Ruddlesden–Popper Sr3Ti2O7, substitutional Si impurity at the Ti site (Si_Ti), sublattice concentration 1/8 by MACE-MPA-0 (machine-learned potential) => substitutional energy 1.73 eV
YScAg4 (P4/mmm, No. 123) by r2SCAN meta-GGA => volume per atom 19.9 Å³ per atom
HoTlS2(11-20) slab (R-3m, No. 166), film thickness 4.0 Å by r2SCAN meta-GGA (remark: not the ground state) => ionization energy 5.70 eV
PtCu2Al(100) slab (I-4m2, No. 119), film thickness 7.5 Å by rev-vdW-DF2 => work function φ 4.85 eV
NpAsTe (P4/nmm, No. 129) by DFT (PBEsol) => DOS near EF (about ±0.2 eV) 2.624 states/eV per atom, spin polarization near EF 92.37 %, maximum site-projected spin moment 3.402 μB
LiHfZrN3 (C2/m, No. 12) by r2SCAN meta-GGA => mean bond length at the Hf site for 6-fold coordination 2.218 Å, mean bond length at the Zr site for 6-fold coordination 2.239 Å
Mg3V2O8 (Cmce, No. 64) by r2SCAN meta-GGA => formation energy -2.84 eV/atom
1T-TaSe2 by HSE06+D3(BJ) => calculated VBM–CBM gap 0.00 eV; vs measured: TaSe2 (2H, P63/mmc): band gap = 0 eV (a metal, no gap)
TiMo2Ga2(100) slab (P4/mbm, No. 127), film thickness 13.3 Å by HSE06 hybrid DFT => calculated VBM–CBM gap 0.00 eV
Ti12Al6C5N (P-31m) by r2SCAN meta-GGA => volume per atom 13.7 Å³ per atom
Hf2PdCu(110) slab (P4/mmm, No. 123), film thickness 9.2 Å by SCAN+rVV10 (remark: doubtful: it includes the strain energy of another functional's geometry) => surface formation energy 1.99 J/m^2
Fe3Al (Fm-3m), Cu substituting for Fe (next to 8 Fe), 1 in 24 by r2SCAN+rVV10 => DOS near EF (about ±0.4 eV) 0.743 states/eV per atom, spin polarization near EF -53.77 %, total spin magnetic moment of the cell 57.1 μB, maximum site-projected spin moment 2.691 μB
ZrIrP(100) slab (Pnma, No. 62), film thickness 16.2 Å by vdW-DF-cx (remark: doubtful: it includes the strain energy of another functional's geometry) => surface formation energy 2.86 J/m^2
Cu3In(100) slab (I4/mmm, No. 139), film thickness 9.5 Å by r2SCAN+SOC => DOS near EF (about ±0.2 eV) 0.330 states/eV per atom
Rb2KRhCl6 (P-3m1), (10-10) surface, 12.1 Å film by sX-LDA => ionization energy 6.81 eV
Fe3PtNi4 (R-3m, No. 166), neutral Ni-site vacancy (V_Ni) (next to 6 Fe and 6 Ni), 32-atom supercell by DFT (PBEsol) (remark: doubtful) => total spin magnetic moment of the cell 42.71 μB
ordered Mg0.25Zn0.75Se (I-42m, No. 121), substitutional Ag impurity at the Zn site (Ag_Zn) (site 1 of 2), sublattice concentration 1/12 by DFT (PBEsol) => calculated widest DOS gap near the Fermi level EF 1.256 eV, calculated occupied-unoccupied gap 0.000 eV
Ga3PAsSb (P21), Te substituting for Sb, 1 in 8 by r2SCAN meta-GGA (remark: doubtful) => substitutional energy 0.38 eV
HfSTe (P3m1, No. 156), sheet, 3L by rVV10 => cleavage energy Ecl 0.42 J/m^2
SrZn2F6 (P-31m, No. 162) by HSE06 hybrid DFT => volume per atom 14.4 Å³ per atom
Fe3Ge (Fm-3m, No. 225) by HSE06 hybrid DFT (remark: doubtful: it includes the strain energy of another functional's geometry) => formation energy 0.03 eV/atom
NbW5Mo2 (C2/m, No. 12), neutral Nb antisite on the W site (Nb_W) (next to 2 Nb and 6 W), 24-atom supercell, elemental reference states by HSE06 hybrid DFT (remark: doubtful: it includes the strain energy of another functional's geometry) => E_form -0.21 eV
Sc2GeO5 (C2/c, No. 15), neutral O-site vacancy (V_O) (site 7 of 8), 48-atom supercell, elemental reference states by OFR2 (remark: doubtful: it includes the strain energy of another functional's geometry) => E_form 6.66 eV
Hf2Pt2S3Se5, neutral Se-site vacancy (V_Se) (site 3 of 3) in a sheet, 36-atom supercell by DFT (PBEsol) (remark: doubtful) => E_vac − E_CBM 5.30 eV
IrAsSe (P2_13, No. 198) by vdW-DF2 => volume per atom 20.2 Å³ per atom
ZrNi5B2(100) slab (Immm, No. 71), film thickness 8.4 Å by r2SCAN+rVV10 => DOS near EF (about ±0.2 eV) 0.491 states/eV per atom
SmCuO2(11-20) slab (R-3m, No. 166), film thickness 3.6 Å by PBEsol+SOC => magnetic moment per atom 1.24 μB per atom
CdGa2SnO6 (C2/c), (001) surface, 8.3 Å film by HSE06 hybrid DFT => surface formation energy 1.10 J/m^2
MgHfPt2Bi2 (Fdd2, No. 43), neutral Hf self-interstitial (Hf_i), 24-atom supercell, elemental reference states by optPBE-vdW (remark: doubtful: it includes the strain energy of another functional's geometry) => E_form 2.68 eV
BaZnOS (P3m1, No. 156) by HSE06 hybrid DFT => volume per atom 21.5 Å³ per atom; vs measured: BaZnOS (Cmcm): volume = 19.47 Å³/atom (240 K, diffraction)
LiLaSn2 (Cmcm) by DFT (PBEsol) => formation energy -0.69 eV/atom
SrAuBi(11-20) slab (P6_3mc, No. 186), film thickness 7.2 Å by HSE06 hybrid DFT => E_vac − E_CBM 3.65 eV